Simulation summary

HSE06 hybrid DFT gives Au7Ag5 [C2/m] (remark: doubtful: it includes the strain energy of another functional's geometry) an enthalpy of formation of -0.05 eV atom⁻¹.
HSE06 hybrid DFT gives TaPd5Al4 [P4/mmm] (remark: doubtful: it includes the strain energy of another functional's geometry) an enthalpy of formation of -0.90 eV atom⁻¹.
SCAN+rVV10 predicts that MgHfIr2 [P4/mmm] (remark: doubtful: it includes the strain energy of another functional's geometry) has an enthalpy of formation of -0.95 eV atom⁻¹.
r2SCAN+D3(BJ) gives Hf2TiSnTe5S3 [Pm] an enthalpy of formation of -0.95 eV atom⁻¹.
HSE06 hybrid DFT predicts that Sr5Sb4O15 [P-3m1] has an enthalpy of formation of -2.15 eV atom⁻¹.
SevenNet-0 (machine-learned potential) gives Ag2PdO2 [Immm] an enthalpy of formation of -0.22 eV atom⁻¹.
r2SCAN+rVV10 gives SrCaNiZn [R3m] an enthalpy of formation of -0.14 eV atom⁻¹.
SevenNet-l3i5 (machine-learned potential) gives YMn4Si2 [Cmmm] an enthalpy of formation of -0.46 eV atom⁻¹.
WC gives SrCa3Ge2O8 [Amm2] (remark: doubtful: it includes the strain energy of another functional's geometry) an enthalpy of formation of -2.60 eV atom⁻¹.
vdW-DF-cx gives Sc3CoAu2 [P4/mmm] (remark: doubtful: it includes the strain energy of another functional's geometry) an enthalpy of formation of -0.67 eV atom⁻¹.
DFT (PBEsol) gives ScHfCo2 [P4/mmm] an enthalpy of formation of -0.40 eV atom⁻¹.
DFT (PBEsol) gives MgNb2Rh3 [P4/mmm] an enthalpy of formation of -0.44 eV atom⁻¹.
DFT (PBEsol) gives Ba2NiPd3P8 [P-4m2] an enthalpy of formation of -0.74 eV atom⁻¹.
SCAN+rVV10 gives Mg3PdIn [C2/m] (remark: doubtful: it includes the strain energy of another functional's geometry) an enthalpy of formation of -0.44 eV atom⁻¹.
DFT (PBEsol) gives CuBiSF2 [Cmcm] an enthalpy of formation of -1.34 eV atom⁻¹.
WC predicts that CrPtNi3 [C2/m] (remark: doubtful: it includes the strain energy of another functional's geometry) has an enthalpy of formation of -0.07 eV atom⁻¹.
PET-OMAD-S (machine-learned potential) predicts that a sheet of V2Se [P4/nmm] (1 layer) (remark: doubtful: it includes the strain energy of another functional's geometry) has an enthalpy of formation of -0.50 eV atom⁻¹.
r2SCAN+rVV10 gives CrRh5 [P-62m] an enthalpy of formation of -0.02 eV atom⁻¹.
BEEF-vdW gives Mg2Cu [Fddd] (remark: doubtful: it includes the strain energy of another functional's geometry) an enthalpy of formation of -0.10 eV atom⁻¹. When Mg2Cu (Fddd) is measured, the formation enthalpy is -28.8 kJ/mol (298 K).
DFT (PBEsol) predicts that SnPb4Si [Cm] has an enthalpy of formation of 0.30 eV atom⁻¹.
r2SCAN+SOC predicts that PtSi [I4/mcm] (remark: doubtful: it includes the strain energy of another functional's geometry) has an enthalpy of formation of -0.57 eV atom⁻¹. When PtSi (Pnma) is measured, the formation enthalpy is -120 kJ/mol (298.15 K).
MACE-MPA-0+D3(BJ) (machine-learned potential) predicts that Na2PtS2 [Immm] has an enthalpy of formation of -0.95 eV atom⁻¹.
r2SCAN meta-GGA predicts that Ca6PdSb2 [P-62m] has an enthalpy of formation of -0.83 eV atom⁻¹.
vdW-DF2 predicts that Cu2Sb2Se5 [C2/m] has an enthalpy of formation of -0.16 eV atom⁻¹.